Simulation summary

crystal & symmetry & functional & cell volume per atom [Å^3/atom] & experiment \\
\hline
Hf$_3$ZnGa$_3$ & C2/m & r2SCAN meta-GGA & 18 & - \\
Na$_2$GeTeS$_4$ & I$\bar{4}$ & r2SCAN meta-GGA & 23 & - \\
KNiNpSe$_3$ & P2$_1$/m & r2SCAN+rVV10 & 27 & - \\
CrCu3Au12 & P4/mmm & r2SCAN meta-GGA & 16 & - \\
Y$_3$Ni$_{13}$B$_2$ & P6/mmm & r2SCAN meta-GGA & 13 & - \\
CsCdAsO$_4$ & R$\bar{3}$ & r2SCAN meta-GGA & 19 & - \\
PbCPH$_6$Br$_3$ & Pm & r2SCAN+rVV10 & 18 & - \\
In2GaBr3 & Immm & r2SCAN+rVV10 & 33 & - \\
IrRuCaB2 & I-4m2, No. 119 & r2SCAN meta-GGA & 15 & - \\
FrAu$_3$ & C2/m & r2SCAN meta-GGA & 32 & - \\
SrLaMg$_4$ & F$\bar{4}$3m & r2SCAN meta-GGA & 30 & - \\
MgPd$_3$Zn$_3$ & R$\bar{3}$m & r2SCAN meta-GGA & 16 & - \\
SrPd$_4$Te$_2$ & P4$_2$/mnm & r2SCAN meta-GGA & 20 & - \\
Mg$_2$Rh$_9$Zn & P4/mmm & r2SCAN meta-GGA & 14 & - \\
Ca$_2$PaH$_8$ & Immm & r2SCAN meta-GGA & 10 & - \\
BaIr$_6$In$_{12}$ & R$\bar{3}$m & r2SCAN meta-GGA & 22 & - \\
Y$_3$IrPt$_2$Zn$_3$ & P$\bar{6}$2m & r2SCAN meta-GGA & 19 & - \\
SiBr2F10 & P21/c & r2SCAN+rVV10 & 14 & - \\
PuOsB4 & Pbam & r2SCAN meta-GGA & 10 & - \\
VMoO2 & Pc & r2SCAN+U & 13 & - \\
CoRhAsO6 & P-31c & r2SCAN+U & 10 & - \\
CaCl$_2$·2H$_2$O & Pbcn & r2SCAN+rVV10 & 14 & volume = 14.76 Å³/atom (diffraction) \\
Ca2Zn3Ga5 & Ibam & r2SCAN meta-GGA & 19 & - \\
K$_2$Fe(SO$_4$)F$_3$ & Pbcn & r2SCAN+U & 15 & - \\
Ca2LaMn4AmO12 & Pm & r2SCAN+U & 11 & - \\
Tl$_2$CeTmSe$_4$ & P2/m & r2SCAN+rVV10 & 29 & - \\
K$_3$Yb(PO$_4$)$_2$ & C2/m & r2SCAN meta-GGA & 15 & - \\
monoclinic caesium hydrogen sulphate & - & r2SCAN meta-GGA & 16 & volume = 16.34 Å³/atom (diffraction) \\
Cs$_2$TlCeF$_6$ & Fm$\bar{3}$m & r2SCAN+U & 24 & - \\
TlNpMoO6 & P-31c & r2SCAN meta-GGA & 17 & - \\
U2C2S & C2/c & r2SCAN meta-GGA & 17 & - \\
Y$_6$RuRh$_5$ & Cmmm & r2SCAN meta-GGA & 20 & - \\